Task: estimate the SCAN result for tetragonal PbTiO3 (space group P4mm) (-3% biaxial strain in the (001) plane).
Answer: E_strain 4.453 meV per atom and mean in-plane stress (negative in compression) -2.472 GPa

Task: estimate the SevenNet-l3i5 (machine-learned potential) result for trigonal ordered In0.5Ga0.5As0.5Sb0.5 (space group P3m1, No. 156) (under biaxial strain of -1.6% in the (10-10) plane).
Answer: E_strain 3.247 meV per atom and mean in-plane stress (negative in compression) -1.085 GPa

Experiment gives CdS (P63mc) a shear modulus of 15 GPa and a Young's modulus of 45 GPa.
Q: What does PBEsol give for zinc-blende CdS (space group F-43m)?
A: The VRH shear modulus G is 17.63 GPa, the Young's modulus (Voigt–Reuss–Hill average) is 48.27 GPa, the stiffness matrix element C11 is 74.37 GPa, the stiffness matrix element C12 is 54.95 GPa and the stiffness matrix element C44 is 26.27 GPa.

Q: What does rev-vdW-DF2 give for orthorhombic ordered GeS0.5Se0.5 (space group Pmn2_1, No. 31) (uniaxially strained by -1.5% along [100])?
A: The distance from S to its farthest first-shell neighbor is 2.478 Å and the average transverse strain is 0.865 %.

Q: What does PET-MAD-S 1.6 (machine-learned potential) give for cubic TaGe (space group F-43m, No. 216) (remark: doubtful: the cell is unstable against strain in DFT)?
A: The stiffness matrix element C11 is 82.92 GPa, the stiffness matrix element C12 is 93.50 GPa and the stiffness matrix element C44 is -21.45 GPa.

Q: What does PBE give for hexagonal Co6GeSi2 (space group P-62m, No. 189)?
A: The formation energy from the elements is -0.23 eV atom⁻¹.

Task: estimate the HSEsol result for a free-standing 2D crystal of ordered Hf0.5Ti0.5SeTe (remark: doubtful: this k-mesh is coarse for a metal).
Answer: workfunction 4.89 eV

Task: estimate the PBE result for trigonal Ni2Pt2CoSi4 (space group P3m1, No. 156) (uniaxially strained by -1% along [0001]).
Answer: a-axis lattice constant 3.948 Å, cell parameter along the c axis 9.527 Å, density 8.766 g/cc, mean nearest-neighbour (NN) spacing 2.309 Å, shortest Si–neighbor distance in the first coordination shell 2.195 Å and distance from Si to its farthest first-shell neighbor 2.662 Å

Q: What does MACE-MPA-0 (machine-learned potential) give for Bi2RuFeO6 (space group R3)?
A: The VRH shear modulus G is 39.74 GPa, the Young's modulus (Voigt–Reuss–Hill average) is 105.4 GPa, the stiffness matrix element C11 is 169.3 GPa, the stiffness matrix element C12 is 98.33 GPa, the stiffness matrix element C13 is 68.71 GPa and the stiffness matrix element C33 is 122.5 GPa.

Q: What does PBEsol give for tetragonal ordered Ga0.5Sc0.5N (space group P4/mmm, No. 123)?
A: The theoretical band gap is 0.00 eV.

Task: estimate the vdW-DF result for trigonal Sn2SiGe3 (space group P3m1, No. 156) (biaxially strained by +1.5% in the (0001) plane, cell otherwise fixed).
Answer: theoretical band gap 0.00 eV

Q: What does PBE give for a sheet of Ge3S5Se?
A: The mean nearest-neighbour (NN) spacing is 2.439 Å, the thickness between the outermost atoms is 2.966 Å, the a-axis lattice constant is 3.480 Å, the b-axis lattice constant is 18.03 Å and the avg. NN distance at the Ge site (6 neighbors) is 2.456 Å.

Task: estimate the GFN1-xTB (tight binding) result for hcp copper (space group P6_3/mmc, No. 194) (under biaxial strain of +2% in the (0001) plane) (remark: without LO-TO splitting).
Answer: maximum zone-center phonon frequency (no LO-TO splitting) 153 cm-1

Q: What does BLYP give for a free-standing 2D crystal of tungsten disulfide?
A: The VBM depth below vacuum is 5.45 eV.

Task: estimate the LDA result for cubic AlOs2Mo (space group Fm-3m, No. 225).
Answer: density 15.03 g/cc, mean nearest-neighbour (NN) spacing 2.624 Å, a-axis lattice constant 6.060 Å and avg. NN distance at the Os site (8 neighbors) 2.624 Å

Q: What does PBEsol give for monoclinic Sn2Cu3Ag3 (space group Pm, No. 6) (uniaxially strained by -1.6% along [001])?
A: The a-axis lattice constant is 7.622 Å, the b-axis lattice constant is 4.505 Å, the cell parameter along the c axis is 7.533 Å, the density is 9.708 g/cc, the mean nearest-neighbour (NN) spacing is 2.732 Å and the shortest Sn–neighbor distance in the first coordination shell is 2.739 Å.

Task: estimate the revPBE result for a sheet of BiSb5Te9 (+2% uniaxial strain in its plane, at right angles to a shortest lattice vector, other dimensions held).
Answer: VBM depth below vacuum 5.04 eV

Q: What does PBE give for trigonal ordered InP0.5Sb0.5 (space group P3m1, No. 156) (P3m1 chemical order, 50% hetero-pairs)?
A: The theoretical band gap is 0.00 eV.

Task: estimate the PBEsol result for monoclinic GaInO3 (space group C2/m, No. 12) (at a pressure of 16 GPa).
Answer: average electron effective mass 0.21 m₀

Q: What does PBE+D3(BJ) give for 1T-tin diselenide (uniaxially strained by +1.5% along [1-100])?
A: The average transverse strain is -0.513 %.

When unstrained AgCl (Fm-3m) is measured, the C11 is 60.1 GPa (single crystal, 293 K, ultrasonic), the C12 is 35.8 GPa (295 K) and the C44 is 6.892 GPa (single crystal, 20 K, ultrasonic).
Task: estimate the PBEsol result for rock-salt silver chloride (space group Fm-3m, No. 225) (lattice parameters set to AgBr values).
Answer: stiffness matrix element C11 24.91 GPa, stiffness matrix element C12 28.36 GPa and stiffness matrix element C44 8.07 GPa

Task: estimate the PBEsol result for tetragonal Li4AsH (space group I4_1/a, No. 88) (uniaxially strained by -2.25% along [001]) (remark: without LO-TO splitting).
Answer: maximum zone-center phonon frequency (no LO-TO splitting) 936 cm-1

Task: estimate the PBEsol result for orthorhombic SnPb5CaGeO2 (space group Amm2, No. 38).
Answer: lowest zone-centre optic mode frequency (negative when imaginary) -66.48 cm-1

Q: What does PBE give for a free-standing 2D crystal of zirconium disulfide?
A: The mean nearest-neighbour (NN) spacing is 2.574 Å, the thickness between the outermost atoms is 2.900 Å, the a-axis lattice constant is 3.684 Å and the avg. NN distance at the Zr site (6 neighbors) is 2.574 Å.